Within GFN1-xTB (tight binding), indium gallium aluminum phosphide (InGaAlP3) (space group Imm2, No. 44) is found to have a shear modulus (Hill average) of 33.39 GPa, a Young's modulus (Hill average) of 86.73 GPa, a Poisson's ratio (Hill average) of 0.299, a Vickers hardness (empirical estimate) of 5.041 GPa, a longitudinal speed of sound in a polycrystal of 5.654 km/s and a transverse speed of sound in a polycrystal of 3.028 km/s.
Within r2SCAN, WC-type HfS (space group P-6m2) is found to have a density of states within about 0.2 eV of the Fermi level of 0.059 states/eV per atom.
AuIn2 intermetallic (space group Fm-3m, No. 225) (uniaxial strain ∥ [001]: +0.5%) was studied in PBEsol, where its density of states within about 0.2 eV of the Fermi level equals 0.343 states/eV per atom, its mean Fermi velocity equals 11.56 10⁵ m/s, its Drude plasma energy (mean over directions) equals 7.369 eV, its Drude plasma energy (in the basal plane) equals 7.343 eV, its Drude plasma energy (along c) equals 7.420 eV and its resistivity times mean free path, ρλ (mean over directions) equals 11.19 10⁻¹⁶ Ω m².
Ba (space group Im-3m) (+2.4% uniaxial strain along [111], other dimensions held) was studied in PBEsol, where its density of states within about 0.2 eV of the Fermi level equals 1.237 states/eV per atom, its mean Fermi velocity equals 3.855 10⁵ m/s, its Drude plasma energy (mean over directions) equals 2.931 eV, its Drude plasma energy (in the basal plane) equals 2.901 eV, its Drude plasma energy (along c) equals 2.991 eV and its resistivity times mean free path, ρλ (mean over directions) equals 23.86 10⁻¹⁶ Ω m².
L11 CuPt (uniaxial strain ∥ [0001]: +3%) was studied in SevenNet-0 (machine-learned potential), where its volume equals 14.2 Å³ per atom.
Within PBEsol, Al2MgGeN4 (space group I-4, No. 82) (lattice parameters set to MgGa2GeN4 values) (remark: doubtful) is found to have a hole mass (harmonic mean over directions) of 1.608 m_e.
orthorhombic FeS2 (at a pressure of 15 GPa) was studied in PBEsol, where its lowest optical phonon at the zone centre (negative if imaginary) equals 220.9 cm⁻¹, its mean lattice thermal conductivity at 300 K equals 109.9 W/(m K) and its mean lattice thermal conductivity at 300 K with a single isotope of each element equals 120.3 W/(m K). When FeS2 (Pa-3) at ambient pressure is measured, the thermal conductivity is 40 W/(m K) (polycrystal, 300 K).
Within GFN1-xTB (tight binding), cubic BN (ε_biax = -2% in the (110) plane) is found to have a hole mass (harmonic mean over directions) of 0.751 m_e, an energy relative to the unstrained cell of 15.40 meV/atom and a mean in-plane stress, positive in tension of -21.68 GPa.
MoSi2C3 (space group P3m1, No. 156) was studied in PET-OMat-S (machine-learned potential), where its elastic constant C44 equals 84.35 GPa, its Poisson's ratio (Hill average) equals 0.285, its longitudinal speed of sound in a polycrystal equals 8.583 km/s, its transverse speed of sound in a polycrystal equals 4.704 km/s and its elastic Debye temperature equals 697.1 K.
Within PBEsol, D022-TiGa3 (space group I4/mmm) (+1% biaxial strain in the (001) plane, other dimensions held) is found to have a resistivity from phonons at 300 K (in the basal plane) of 12.70 μΩ cm, a resistivity from phonons at 300 K (along c) of 13.81 μΩ cm, an electron-phonon coupling constant λ of 0.225 and an electrons' mean free path at 300 K of 11.61 nm.
GaBNP (space group P3m1, No. 156) was studied in PBEsol, where its bulk modulus equals 167 GPa.
strontium gallium tin hydride (SrGaSnH) (space group P3m1, No. 156) (uniaxial strain ∥ [0001]: +1.5%) was studied in r2SCAN, where its mean transverse strain equals -0.185 %.